Simulation summary

| crystal | symmetry | system | theory | atomic volume [Å³/atom] | measured |
|---|---|---|---|---|---|
| tetradymite-type Sb2SeTe2 | R-3m | +2.25% uniaxial strain along [11-20] | PBE+D4 | 30 | unstrained Sb2SeTe2 (R-3m): volume = 30.32 Å³/atom (302 K, diffraction) |
| Si₂CGe | R3m, #160 | +1.5% uniaxial strain along [0001] | DFT-PBE | 15 | - |
| Ga2Al3Sb2As3 | Cm | - | BLYP | 28 | - |
| CdI2-type MgBr₂ | - | - | PET-OMat-S+D3(BJ) (machine-learned potential) | 26 | - |
| CdS | P6₃mc, #186 | -0.75% uniaxial strain along [0001] | DFT-PBEsol | 25 | unstrained CdS (F-43m): volume = 24.81 Å³/atom (diffraction) |
| 1T'-TaTe₂ | C2/m, #12 | +2% uniaxial strain along [100] | PBE+D3(BJ) | 26 | unstrained TaTe2 (C2/m): volume = 26.32 Å³/atom (diffraction) |
| NaCuClI | R3m, #160 | at 2 GPa | DFT-PBE | 25 | - |
| Ni₃GeSi₂ | P2₁/m, #11 | -1% biaxial strain in the (001) plane | DFT-PBEsol | 12 | - |